When Ag$_2$HgSiSeTe$_3$ (Cm, monoclinic) is calculated with LDA, the lowest zone-centre optic mode frequency (negative when imaginary) is 22.26 cm-1.
When MgSnP$_2$O$_8$ (C2/m, monoclinic) ((100) in-plane biaxial strain of -1.5%) is calculated with SevenNet-0 (machine-learned potential), the E$_{strain}$ is 3.112 meV per atom and the average of the two in-plane principal stresses (tension taken as positive) is -2.875 GPa.
When BaZnGa$_3$ (I4mm, tetragonal) is calculated with HSE06, the B$_0$ is 49 GPa.
When Zr$_4$GaSnC$_2$ (P$\bar{6}$m2, hexagonal) is calculated with PET-OMAD-S (machine-learned potential), the B$_0$ is 123 GPa.
When SrVP$_2$O$_8$ (C2/m, monoclinic) is calculated with PET-OMat-S (machine-learned potential) (remark: without LO-TO splitting), the maximum zone-center phonon frequency (no LO-TO splitting) is 1133 cm-1.
We ran HSE06 on CdMg2STe2 (C222) and found that its calculated smallest direct gap is 1.435 eV.
When Ba$_2$SrCaAg (P4/mmm, tetragonal) is calculated with LDA (VWN), the density of states N(E) averaged over approximately E$_F$ ± 0.2 eV is 0.942 states/eV per atom.
We ran PBEsol on CdHfN$_2$ (I4$_1$/amd, tetragonal) and found that its harmonic average of the effective mass of holes over crystal directions is 0.591 mₑ, its G$_H$ is 90.67 GPa, its Hill-averaged Young's modulus is 234.2 GPa, its C11 is 355.4 GPa and its C12 is 171.0 GPa.
When GaAl$_3$AsSb$_3$ (R3m, rhombohedral) (ε_[1$\bar{1}$00] = -3%, uniaxial) is calculated with PBEsol (remark: without LO-TO splitting), the maximum zone-center phonon frequency (no LO-TO splitting) is 353 cm-1.
We ran PET-OMat-S (machine-learned potential) on NiSbTe (Pmn2$_1$, orthorhombic) and found that its lowest zone-centre optic mode frequency (negative when imaginary) is 72.65 cm-1.
We ran MS-B86bl on YScC (P2/m, monoclinic) and found that its average volume per atom is 21 Å³/atom.
We ran HSE06 on Ag$_2$CdGeS$_2$TeSe (P1, triclinic) and found that its Γ-point frequency of the computational cell's topmost phonon branch is 365.5 cm-1 and its ΔH$_{mix}$ relative to Ag$_2$CdGeS$_2$Te$_2$ (C2) and Ag$_2$CdGeS$_2$Se$_2$ (C2) is 3.674 meV per atom.
When NbPd$_2$ (Immm, orthorhombic) ((100) in-plane biaxial strain of -3%) is calculated with PBEsol (remark: without LO-TO splitting), the maximum zone-center phonon frequency (no LO-TO splitting) is 227 cm-1.
When r-BN (R3m) (+1.5% biaxial strain in the (0001) plane) is calculated with r2SCAN+rVV10, the average volume per atom is 9 Å³/atom. Measurements on unstrained BN (F-43m) find a volume of 5.91 Å³/atom (diffraction).
We ran HSE06 on CuAgB$_2$S$_4$ (I$\bar{4}$, tetragonal) ((100) in-plane biaxial strain of -1.2%) and found that its calculated smallest direct gap is 2.998 eV, its E$_{strain}$ is 2.111 meV per atom and its average of the two in-plane principal stresses (tension taken as positive) is -1.865 GPa.
We ran EAM (force field) on D019 WCo3 (P63/mmc) (-1.5% biaxial strain in the (10-10) plane) and found that its lowest zone-centre optic mode frequency (negative when imaginary) is -58.95 cm-1.
When Cu$_2$PS$_4$ (I$\bar{4}$2m, tetragonal) is calculated with r2SCAN, the length of lattice vector a is 5.478 Å, the lattice parameter c is 9.046 Å, the calculated density is 3.502 g/cm3 and the mean nearest-neighbour (NN) spacing is 2.120 Å.
When hexagonal VB$_2$ is calculated with r2SCAN, the length of lattice vector a is 2.985 Å, the lattice parameter c is 3.014 Å, the calculated density is 5.180 g/cm3, the mean nearest-neighbour (NN) spacing is 1.912 Å, the shortest B–neighbor distance in the first coordination shell is 1.723 Å and the longest B–neighbour distance in the first coordination sphere is 1.723 Å. When it is measured, a = 3.006, c = 3.056 Å and the density is 5.1 g/cm³ (hexagonal, X-ray).
We ran optPBE-vdW on Ca$_2$InSbO$_6$ (C2/m, monoclinic) ((100) in-plane biaxial strain of -1.6%) and found that its E$_{strain}$ is 6.120 meV per atom and its average of the two in-plane principal stresses (tension taken as positive) is -4.524 GPa.
We ran SCAN+rVV10 on Sn2AsS (R-3m) and found that its heat of formation is -0.2 eV/atom.
We ran AM05 on Ag4S3O3 (P1) (remark: doubtful: it includes the strain energy of another functional's geometry) and found that its ΔH$_{mix}$ relative to Ag$_2$O$_3$ (Fdd2) and Ag$_2$S$_3$ (Fdd2) is 30.18 meV per atom.
We ran MS2 on LaZr$_2$Ir$_2$ (I4/mmm, tetragonal) and found that its density of states N(E) averaged over approximately E$_F$ ± 0.2 eV is 0.748 states/eV per atom.
We ran PET-MAD-S 1.6 (machine-learned potential) on Mg$_4$TeS$_3$ (P$\bar{4}$3m, cubic) and found that its polycrystalline shear wave velocity is 2.726 km s⁻¹ and its Θ$_D$ (elastic) is 310.6 K.
When Ba$_8$Si$_3$GeO$_{16}$ (Pm, monoclinic) is calculated with HSE06, the calculated energy band gap is 6.2 eV.
We ran mBEEF on SrMgZnGa2 (I-4m2) (+1.5% biaxial strain in the (110) plane) and found that its density of states N(E) averaged over approximately E$_F$ ± 0.2 eV is 0.420 states/eV per atom, its E$_{strain}$ is 2.825 meV per atom and its average of the two in-plane principal stresses (tension taken as positive) is 1.151 GPa.
When WMoSi4 (P4/nmm) is calculated with r2SCAN, the length of lattice vector a is 3.206 Å, the lattice parameter c is 15.62 Å, the calculated density is 8.108 g/cm3 and the mean nearest-neighbour (NN) spacing is 2.588 Å.
When He (Pm$\bar{3}$n, cubic) is calculated with SevenNet-l3i5+D3(BJ) (machine-learned potential) (remark: without LO-TO splitting), the maximum zone-center phonon frequency (no LO-TO splitting) is 247 cm-1.
When HfCuGe (P63/mmc) is calculated with SOGGA, the average volume per atom is 15 Å³/atom.
We ran PET-MAD-S 1.6+D3(BJ) (machine-learned potential) on Na$_3$TlI$_4$ (Cmmm, orthorhombic) and found that its heat of formation is -1.5 eV/atom.
When Sr2Ag2AsPO8 (Amm2) is calculated with TPSS, the calculated energy band gap is 1.8 eV.
When Na$_3$Sr$_3$AsSb$_2$ (P$\bar{6}$2m, hexagonal) is calculated with vdW-DF2, the average volume per atom is 32 Å³/atom.
When SnTiSiGeO$_7$ (P1, triclinic) is calculated with optB88-vdW, the harmonic average of the effective mass of holes over crystal directions is 1.599 mₑ.